Simulation summary

According to PBEsol, the BaSbO2Cl (100) surface (space group Cmcm) (11.6 Å thick film) has a computed band gap of 1.92 eV.

At the r²SCAN level, Pb3ZrTiSnO9 (space group Cm) (remark: doubtful) shows an electron effective mass of 0.65 m_e.

According to PBEsol, the ordered InAs0.8Sb0.2 (100) surface (space group Imm2) (4.4 Å thick film) has a computed smallest direct gap of 1.428 eV.

At the WC level, the Rh2Ni3 (001) surface (space group Immm) (12.8 Å thick film) (remark: doubtful: it includes the strain energy of another functional's geometry) shows a surface energy of 2.72 J/m2.

According to MACE-MPA-0 (machine-learned potential), CaLa2O2 (space group I4/mmm) (remark: doubtful: it relaxed to a cell whose proportions differ from the given one's by over 8%) has a bulk modulus of 37 GPa.

According to HSE06, Au-site Pd (next to 8 Au and 4 Cu) in Au4Cu (space group I4/mmm) (1/20 substitution) (remark: doubtful: it includes the strain energy of another functional's geometry) has a substitution energy of -0.49 eV.

At the LDA level, a 2D sheet of germanium selenide (space group R-3m) (N = 3 layers) (remark: doubtful: the gap is so narrow that the bands may be inverted) shows a hole mass (harmonic mean over directions) of 0.258 m_e.

At the r²SCAN level, the YScO4 (010) surface (space group Cm) (3.5 Å thick film) shows an electron affinity of 1.74 eV.

At the PBEsol level, a (001)-oriented slab of Mg2ZnO3 (thickness ≈ 13 Å, indexed as {100} in the underlying cubic cell) shows an electron affinity of 3.54 eV.

At the PET-OMAD-S (machine-learned potential) level, Cu4Ge2SeSTe4 (space group Cm) shows a bulk modulus of 60 GPa.

According to HSEsol, the (11-20) surface of MgCdHg3S5 (space group R3m) (6.2 Å film) (remark: doubtful: it includes the strain energy of another functional's geometry) has a surface energy of 0.41 J/m2.

At the rev-vdW-DF2 level, a 2D sheet of ordered W0.5Mo0.5O3 (space group Pm) (N = 2 layers) shows a computed smallest direct gap of 1.628 eV.

According to MACE-MPA-0 (machine-learned potential), K2HgSnTe4 (space group I-42m) has a volume of 37.2 Å³/atom.

At the r²SCAN level, Ba5SrZn6Ga2 (space group P1) (distant dopant pair) shows a density of states within about 0.4 eV of the Fermi level of 0.771 states/eV per atom and an interaction energy of the pair (negative for attraction) of -0.010 eV.

According to PBEsol, a neutral N-site vacancy (site 3 of 3) in Hf3CN2 (space group P4/mmm) (48-atom simulation cell, with respect to the elemental phases) has a formation energy of 3.68 eV.

According to r2SCAN+rVV10, neutral antisite Si on the Au sublattice in Mn4AuSiC2 (space group P-6m2) (32-site supercell) has a density of states within about 0.4 eV of the Fermi level of 0.485 states/eV per atom, a spin polarisation near the Fermi level of -37.26 %, a net spin moment of the cell of 39.11 μB and a largest spin moment on one atom of 2.659 μB.

According to HSE06, neutral antisite Hf on the Nb sublattice (site 1 of 3) in HfNb5C4 (space group P-1) (30-site supercell) has a density of states within about 0.4 eV of the Fermi level of 0.322 states/eV per atom.

According to optPBE-vdW, the (11-20) surface of InBi (space group P-6m2) (12.0 Å film) (remark: doubtful: it includes the strain energy of another functional's geometry) has a surface energy of 0.48 J/m2.

At the WC level, ZrGaAl2 (space group P4/mmm) shows a density of states within about 0.4 eV of the Fermi level of 0.443 states/eV per atom.

At the BEEF-vdW level, Se-site S (site 1 of 2) in MgScSe2 (space group R3m) (1/14 substitution) shows a density of states within about 0.4 eV of the Fermi level of 0.528 states/eV per atom.

According to LDA, anti-ThCr2Si2-type La2BiO2 has a density of states within about 0.4 eV of the Fermi level of 0.171 states/eV per atom.

According to HSE06+D3(BJ), CaCdI4 (space group C2/m) has a computed widest gap near the Fermi level of 3.326 eV and a computed gap between filled and empty levels of 3.326 eV.

According to r²SCAN, Zn2Cd2SSeTe2 (space group Amm2) (remark: doubtful: it includes the strain energy of another functional's geometry) has a formation energy of -0.65 eV/atom.

According to PBEsol, Al substituting for Zn (next to 4 Ir and 6 Zn) in SrIr5Zn7 (space group C2) (1 in 14) has a density of states within about 0.4 eV of the Fermi level of 0.564 states/eV per atom.

According to HSE06, Zr5Rh4Cu (space group P4/mmm) has a computed band gap of 0.00 eV.

At the GW (G0W0 from r2SCAN) level, Ruddlesden-Popper strontium orthotitanate shows a computed widest gap near the Fermi level of 3.966 eV and a computed gap between filled and empty levels of 3.966 eV. Measurements on it find a band gap of 3.5 eV (powder, UV-Vis against BaSO4).

According to MS-B86bl, a neutral Ag-site vacancy in K3Ag2F7 (space group Ccce) (24-atom simulation cell, with respect to the elemental phases) (remark: doubtful: it includes the strain energy of another functional's geometry) has a formation energy of 1.34 eV.

At the mBEEF level, Ga-site In in Zr4GaSi (space group I422) (1/4 substitution) shows a density of states within about 0.4 eV of the Fermi level of 0.818 states/eV per atom.

At the LDA level, the (010) surface of NiTi (space group Pnma) (6.1 Å film) shows a work function of 4.11 eV.

At the r²SCAN level, HfCu2Si2 (space group I4/mmm) shows a lattice constant a of 3.707 Å and a lattice constant c of 10.20 Å.

According to LDA, HfVS2Se2 (space group Cm) has a computed band gap of 0.00 eV.

At the HSE06 level, the (10-10) surface of Sc6ZnBi2 (space group P-62m) (20.2 Å film) shows a density of states within about 0.2 eV of the Fermi level of 0.871 states/eV per atom.